DFT results

| compound | space group | case | method | result | measured |
|---|---|---|---|---|---|
| Mo3Te2Se4 | Cm, monoclinic | - | r2SCAN+rVV10 | compression modulus 43 GPa | - |
| AgNbMo2Te6 | P63/mcm | - | hybrid DFT (HSE06) | calculated VBM–CBM gap 0.9 eV | - |
| HfTa8Pt8AuGa9 | P31m, trigonal | - | DFT (r2SCAN) | energy relative to the most stable decomposition products 20 meV atom⁻¹ | - |
| Li5Sc4TaIr4ZnSn5 | I-4 | - | r2SCANh | calculated band-gap energy (incl. SOC) 1.24 eV; ρ 9.14 g/cm^3; energy relative to the most stable decomposition products -40 meV atom⁻¹ | - |
| Cs2AuH2I | P4/mmm, tetragonal | (103)-oriented surface | r2SCAN+rVV10 | surface energy σ 0.3 J m⁻² | - |
| TlPO3 | P-421c | (001) surface | DFT (r2SCAN) | surface energy σ 0.1 J m⁻² | - |
| GeMoN4 | R3m | temperature: 300, grain: 20 | hybrid DFT (HSE06) | lattice thermal conductivity along the c axis at room temperature (BTE, HSE06) 114.79 W/(m·K) | - |
| GaO | Imm2, orthorhombic | - | DFT (r2SCAN) | heat of formation -1.7 eV/atom | - |
| La2NiH6 | I4/mmm, tetragonal | - | hybrid DFT (HSE06) | heat of formation -0.6 eV/atom | - |
| LaNbO4 | C2/c, monoclinic | temperature: 600 | Boltzmann equation in PET-MAD, on a structure that the potential relaxed and DFT didn't | wave-like tunneling fraction of κ_L at 600 K from the Boltzmann transport equation with a machine learning potential 30.98 %; proportion of heat-carrying phonon scattering due to 4-phonon interactions at 600 K (Peierls-Boltzmann equation, machine-learning force field) 19.8 %; phonon mean free path at 50% cumulative lattice thermal conductivity at 600 K (BTE, machine-learning potential) 2.7 nm; κ_ph(600 K) along a from Boltzmann transport with a machine-learned force field 2.12 W/(m·K); MLIP-BTE κ_l ∥ b at 600 K 1.51 W/(m·K); c-axis lattice thermal conductivity at 600 K from the Boltzmann transport equation with a machine-learned potential 2.08 W/(m·K) | - |
| fluorite-type CuAl2 | Fm-3m, cubic | compare: elements | BEEF-vdW | E_f (BEEF-vdW) -0.144 eV/atom; σ(ΔE_f) over the BEEF-vdW ensemble 0.133 eV/atom | CuAl2 (I4/mcm): formation enthalpy -9.75 kcal/mol (298 K) |
| Cs2SnCl4 | Fmm2, orthorhombic | - | r2SCAN+rVV10 | cell volume per atom 37 A^3/atom | - |
| Li2Cu | Fmmm | spin-orbit: if heavy | r2SCAN with the coupling to phonons | linear specific heat coefficient γ_el (r2SCAN, incl. any SOC correction) 3.19 mJ/(mol K²) | - |
| gamma-WO3 | - | (10-1)-oriented surface | DFT (r2SCAN) | surface energy σ 0.7 J m⁻² | - |
| MgZn2O3 | I-4m2 | temperature: 300, mass of: Mg, mass: 180.9 | Boltzmann equation in PET-MAD, on a structure that the potential relaxed and DFT didn't, with Mg's mass set to 180.9 | orientationally averaged κ_ph at room temperature from the BTE with a machine-learned force field and an artificial mass for one element 28.40 W/(m·K); lattice thermal conductivity along the most conductive direction at room temperature from the Boltzmann transport equation (machine-learned potential, atomic mass of one element changed) 32.28 W/(m·K); phonon thermal conductivity κ_ph in the lowest-κ direction at room temperature, from the Boltzmann equation with an ML potential and a modified mass for one element 20.62 W/(m·K); lattice thermal conductivity anisotropy ratio κ_max/κ_min at room temperature (BTE, machine-learned potential, one element's mass changed) 1.57; directionally averaged lattice thermal conductivity of the isotopically pure crystal at room temperature from the Boltzmann transport equation using a machine-learned interatomic potential, with a modified mass for one element 33.11 W/(m·K); MLIP-BTE average phonon linewidth normalized by frequency at room temperature with mass substitution on one element 0.62 % | - |
| CaCuB3As | I4/mmm, tetragonal | (001)-oriented surface | DFT (r2SCAN) | surface energy σ 0.9 J m⁻² | - |
| half-Heusler ScNiSb | - | - | DFT (r2SCAN) | heat of formation -1.0 eV/atom | - |
| IrSi2 | Cmce, orthorhombic | - | rev-vdW-DF2 | magnetic moment 0.0 μB/atom | - |
| Sm4MgGa6Al6 | Im-3m | - | r2SCAN, quasi-harmonic to first order | r²SCAN orientation-averaged coefficient of linear thermal expansion at room temperature 15.2 ×10⁻⁶ K⁻¹; mean α_L (r²SCAN, 300–1000 K) 16.0 ×10⁻⁶ K⁻¹; Grüneisen γ (300 K, r²SCAN) 1.67; constant-volume thermal pressure coefficient at room temperature from the r2SCAN functional 3.28 MPa/K | - |
| LiSiC | P-3m1, trigonal | (0001)-oriented surface | DFT (r2SCAN) | work function 2.8 eV | - |
| Ba3IrO6 | C2/m, monoclinic | - | DFT (r2SCAN) | maximum on-site magnetic moment 1.19 μB; magnetization 0.00 T; ferromagnetic stabilization energy relative to the lowest competing magnetic order -28 meV per magnetic atom | - |
| ScMo2O6N | Pa-3, cubic | - | DFT (r2SCAN) | cell volume per atom 19 A^3/atom | - |
| layered α-LiAlO2 | - | - | DFT (r2SCAN) | heat of formation -3.0 eV/atom | LiAlO2 (P41212): formation enthalpy -1190 kJ/mol (298 K, Kubaschewski's thermochemical tables) |
| AsCl5 | Pmmn, orthorhombic | - | hybrid DFT (HSE06) | calculated VBM–CBM gap 2.4 eV | - |